HSE06@PBE predicts that Ga3Al3P5As (P3m1) (+0.5% biaxial strain in the (0001) plane) has a computed E_g (direct) of 2.138 eV.

DFT-PBE predicts that Cu2HgSiS4 (I-4) (on the lattice of Cu2HgSiSe4) (remark: doubtful: the gap is so narrow that the bands may be crossed or inverted) has a computed E_g (direct) of 0.139 eV.

DFT-PBE predicts that rhombohedral Mg1 Pb1 S1 Se1 (R3m, no. 160) has a computed E_g (direct) of 2.161 eV.

DFT-r2SCAN gives trigonal Al2 B1 In1 P4 (P3m1, no. 156) (under uniaxial strain of +1.5% in the [0001] direction, other dimensions fixed) a computed E_g (direct) of 0.403 eV.

HSE06@PBE gives trigonal Ba1 Li2 Mg1 O8 P2 (P3̄, no. 147) a computed E_g (direct) of 7.583 eV.

DFT-PBE gives trigonal Cl6 Cs2 Cu1 Sc1 (P3̄m1, no. 164) a computed E_g (direct) of 1.606 eV.

DFT-PBE gives alpha-GaN (-0.5% biaxial strain parallel to (0001)) a computed E_g (direct) of 1.986 eV. Experimentally, unstrained GaN (hexagonal, P63mc) has a band gap of 3.44 eV (298 K).

PBE0 predicts that Ti2Pt2GeSi (R3m) (+1% biaxial strain in the (11-20) plane) has a computed E_g (direct) of 2.665 eV.

GW (G0W0@PBE) gives tetragonal perovskite BaTiO₃ (-3.6% equibiaxial strain in (001), other strain components zero) a computed E_g (direct) of 4.169 eV. Experimentally, unstrained BaTiO3 (P4mm) has a smallest direct gap of 3.05 eV (298 K, optical absorption).

DFT-PBEsol predicts that hexagonal O2 Ti1 (P6₂22, no. 180) has a computed E_g (direct) of 3.432 eV. As measured, O2 Ti1 (anatase, I41/amd) has a smallest direct gap of 3.98 eV (experiment quoted from earlier work).

DFT-PBE gives trigonal B1 N3 Sc1 Y1 (P3m1, no. 156) (remark: doubtful: the gap is so narrow that the bands may be crossed or inverted) a computed E_g (direct) of 1.299 eV.

DFT-PBE predicts that vacancy-ordered double perovskite Cs₂SnCl₆ (fixed Tl₂SnCl₆ cell) has a computed E_g (direct) of 2.476 eV. In the lab, unstrained Cs2SnCl6 (cubic vacancy-ordered perovskite, Fm-3m) shows an optical gap of 4.4 eV (powder, optical absorption).